Computed values

* AsI₃ (P-31m): DFT-LDA elastic constant C33 20.16 GPa, elastic constant C44 2.01 GPa, Poisson's ratio (Hill average) 0.297, longitudinal speed of sound in a polycrystal 2.058 km/s, transverse speed of sound in a polycrystal 1.106 km/s, elastic Debye temperature 111.8 K
* RbKBrI (P4/mmm), (001) plane strained biaxially by +3.6%, remaining dimensions unchanged: DFT (PBE) mean electron mass 0.38 m_e
* CdCoO₃ (P4/mmm), initial space group P4/mbm: DFT (PBE) net moment 0.46 μB/atom
* CaYPS (P4/mmm), ε_biax = -1.6% in the (100) plane: DFT (PBE) density of states within about 0.2 eV of the Fermi level 0.030 states/eV per atom
* rock-salt AlN, ε_biax = +1% in the (111) plane: MACE-MPA-0 (machine-learned potential) volume 8.4 Å³/atom; vs measured: unstrained AlN (P63mc): volume 10.43 Å³/atom (diffraction)
* CdAl₂O₄ (Fd-3m), lattice parameters set to ZnAl₂O₄ values: r2SCAN+D3(BJ) mean electron mass 0.38 m_e
* LiCaMg₂ (P4/mmm), ε_biax = +1.2% in the (001) plane: DFT (PBEsol) lowest optical phonon at the zone centre (negative if imaginary) 155.4 cm⁻¹
* Cs₂PbPBr (Cmmm): PET-OMAD-S (machine-learned potential) energy of formation -0.58 eV/atom
* WMoS₃Se (R3m), ε_biax = -1.5% in the (0001) plane: GFN1-xTB (tight binding) mean electron mass 0.86 m_e
* RuNbO₄ (Cmmm): MACE-MPA-0 (machine-learned potential) shear modulus (Hill average) 58.82 GPa, Young's modulus (Hill average) 160.9 GPa, Poisson's ratio (Hill average) 0.368, longitudinal speed of sound in a polycrystal 6.782 km/s, transverse speed of sound in a polycrystal 3.100 km/s, elastic Debye temperature 458.7 K
* In₂Ga₃N₂As₃ (Imm2), ε_[100] = +1%, uniaxial: DFT (PBE) energy relative to the unstrained cell 0.654 meV/atom, uniaxial stress, positive in tension 1.004 GPa
* Zr₃Si₃N₈ (Imm2): DFT (PBE) volume 11.9 Å³/atom
* TiMoSe₂Te₂ (P-6m2): PBE+D3(BJ) energy of formation -0.57 eV/atom
* NiAu₂O₄ (I4₁/a), ε_biax = -1% in the (001) plane: DFT (PBE) energy relative to the unstrained cell 2.093 meV/atom, mean in-plane stress, positive in tension -2.631 GPa
* Fe₂Co₃Ni₃ (P-4m2), (001) plane strained biaxially by +2.25%, remaining dimensions unchanged: DFT (PBEsol) net moment 1.50 μB/atom
* In3P2As (Imm2): DFT (PBEsol) volume 26.3 Å³/atom
* GeSb2S4 (R3m), +0.5% uniaxial strain along [0001]: rVV10 (remark: doubtful: the gap is so narrow that the bands may be inverted) mean electron mass 1.55 m_e
* BN (Fmm2), at p = 4 GPa: HSE06 hybrid DFT calculated band gap 4.11 eV; vs measured: BN (hexagonal, P63/mmc) at ambient pressure: band gap 6.0 eV (direct)
* WMoSe₄, 2D slab, uniaxial strain ε_yy = +3.6%, y in-plane and ⊥ shortest lattice vector: GFN1-xTB (tight binding) energy relative to the unstrained cell 10.54 meV/atom, uniaxial stress, positive in tension 2.820 N/m
* MoCoNiSi₆ (Imm2): r2SCAN meta-GGA density of states within about 0.2 eV of the Fermi level 0.251 states/eV per atom
* NiO (R-3m), +3.6% shear strain between [1-100] and [0001]: DFT (PBEsol) largest spin moment on one atom 1.261 μB, energy relative to the unstrained cell 3.620 meV/atom, shear stress 3.669 GPa; vs measured: unstrained NiO (NaCl type, rhombohedrally distorted, R-3m): ordered moment 1.8 μB (for Ni)
* ZrCd₃ (I4/mmm): PET-OMAD-S (machine-learned potential) energy of formation -0.10 eV/atom
* Rb2S3 (Cmc21), -0.5% biaxial strain in the (100) plane: HSE06@PBE calculated smallest direct gap 2.370 eV
* GeSi2O6 (C222): DFT (PBEsol) calculated smallest direct gap 4.651 eV